{"formula": "monoclinic LaAcBa2O4I2", "sg": "No. 8", "xc": "MS0", "remark": "doubtful: it includes the strain energy of another functional's geometry", "relative energy vs. the Amm2 ordering with 53% heteroatomic pairs [meV/atom]": -6.755}
{"formula": "tetragonal Mo2V5Ti", "sg": "No. 139", "xc": "MACE-MPA-0 (machine-learned potential)", "G_VRH [GPa]": 29.50, "VRH Young's modulus [GPa]": 84.10, "elastic constant C11 [GPa]": 290.5, "elastic constant C12 [GPa]": 139.2, "elastic constant C13 [GPa]": 135.0, "elastic constant C33 [GPa]": 293.5}
{"formula": "monoclinic Mn2SiGe", "sg": "No. 4", "case": "+0.8% biaxial strain in the (001) plane", "xc": "HSE06", "magnetic moment [μB/atom]": 1.23, "measured": "unstrained MnSi0.5Ge0.5 (alloy, B20 cubic chiral, P213): saturation moment per atom 0.5 μB (high-field magnetization)"}
{"formula": "trigonal Ta2HfS2Se4", "sg": "No. 156", "case": "+3% biaxial strain in the (0001) plane", "xc": "HSE06+D3(BJ)", "density of states within about 0.2 eV of the Fermi energy [states/eV per atom]": 0.388}
{"formula": "PuRh3", "sg": "Pm-3m", "case": "+1.2% biaxial strain in the (111) plane", "xc": "r2SCAN", "a [Å]": 3.986, "density ρ [g/cc]": 14.50, "average distance from each atom to its closest neighbor [Å]": 2.796, "shortest Pu–X distance (X in the first shell) [Å]": 2.796, "maximum first-shell bond length around plutonium [Å]": 2.841, "strain component in the direction normal to (111) [%]": -1.192, "measured": "unstrained PuRh3 (AuCu3 type, Pm-3m): a = 4.01 Å (polycrystal, 298 K, X-ray powder diffraction)"}
{"formula": "rhombohedral Sn3In2Pd3", "sg": "No. 166", "xc": "MACE-MPA-0 (machine-learned potential)", "elastic constant C44 [GPa]": 31.88, "νH": 0.383, "polycrystalline longitudinal sound velocity [km/s]": 3.238, "transverse wave speed cT in a polycrystalline solid [km/s]": 1.411, "Debye temperature ΘD from the average sound velocity [K]": 171.6}
{"formula": "trigonal Sc2H2FBr3", "sg": "No. 156", "xc": "HSE06+D3", "me* [m_0]": 2.05}
{"formula": "monoclinic Cu2Cd4S5O", "sg": "No. 12", "case": "at 10 GPa", "xc": "MACE-MPA-0 (machine-learned potential)", "atomic volume [Å³ per atom]": 16.5}